Within RPBE, the (10-10) surface of TaNb5N6 (P-62m) (13.3 Å film) is found to have a workfunction of 3.47 eV.
A (101) film of MnFe (about 8 Å thick ({111} on the underlying cubic axes), with Co for the outermost Mn) was studied in PBE (remark: doubtful: the cells may be in different spin or electronic states, so their differences needn't come from the stated change), where its workfunction equals 4.84 eV.
Within LDA, orthorhombic ordered Zr<sub>0.5</sub>Ti<sub>0.5</sub>Si<sub>2</sub>(010) surface (Amm2) (7.2 Å thick layer) is found to have a workfunction of 4.30 eV.
Within PBEsol, tetragonal indium metal(100) surface (I4/mmm) (15.4 Å thick layer) is found to have a workfunction of 3.95 eV. In experiments on In (I4/mmm), the work function is 4.12 eV.
The (010) surface of CoNiB (Ima2) (7.4 Å film) was studied in PBEsol, where its workfunction equals 4.43 eV.
Within PBE, the (110) surface of Fe2CoNi (P4/mmm) (7.2 Å film) is found to have a workfunction of 4.60 eV.
The (001) surface of B20 CoGe (P213) (7.0 Å film) was studied in PBE, where its workfunction equals 4.49 eV.
Within LDA, hcp metallic rhodium(0001) surface (19.5 Å thick layer) is found to have a workfunction of 5.63 eV. Experiment gives Rh (Fm-3m) a work function of 4.98 eV (thermionic emission).